Within GFN1-xTB (tight binding), InGa5P6 in Cm, #8 is found to have a bulk modulus B of 71 GPa.

Cs2IBr in Fm-3m was studied in WC, where its bulk modulus B equals 15 GPa.

Within optB88-vdW, γ-Ni is found to have a bulk modulus B of 199 GPa. In the lab, Ni (Fm-3m) shows a bulk modulus of 186 GPa (fcc).

MoSeTe in R3m was studied in r²SCAN+rVV10, where its bulk modulus B equals 45 GPa.

Hf2Si2PCl in P4mm, #99 was studied in PBE, where its bulk modulus B equals 116 GPa.

Within PBE+D3(BJ), Al4Te2SeS in P3m1, #156 (cell parameters taken from Ga4Te2SeS) is found to have a bulk modulus B of 33 GPa.

Within EAM (force field), Fe2PtPdNi4 in Amm2, #38 is found to have a bulk modulus B of 168 GPa.

Within MACE-MPA-0 (machine-learned potential), LuTiSO6 in P312, #149 is found to have a bulk modulus B of 155 GPa.

CdS in P63mc (on the lattice of CdSe) was studied in BLYP, where its bulk modulus B equals 23 GPa. As measured, unstrained CdS (P63mc) has a bulk modulus of 59 GPa.

Within SevenNet-l3i5 (machine-learned potential), Sc3AlN4 in Pm, #6 (cell parameters taken from In3AlN4) is found to have a bulk modulus B of 109 GPa.

B2 NiGa in Pm-3m, #221 was studied in r²SCAN, where its bulk modulus B equals 175 GPa.

Within revPBE, Co in Fm-3m, #225 is found to have a bulk modulus B of 196 GPa. When Co (Fm-3m) is measured, the bulk modulus is 182 GPa (300 K).